Simulation summary

## scheelite-type CaMoO4 (I41/a), -0.5% biaxial strain in the (110) plane
MGGAC results
theoretical smallest direct gap: 4.127 eV
experiment: unstrained CaMoO4 (tetragonal scheelite, I41/a): band gap = 4.5 eV (single crystal, optical absorption)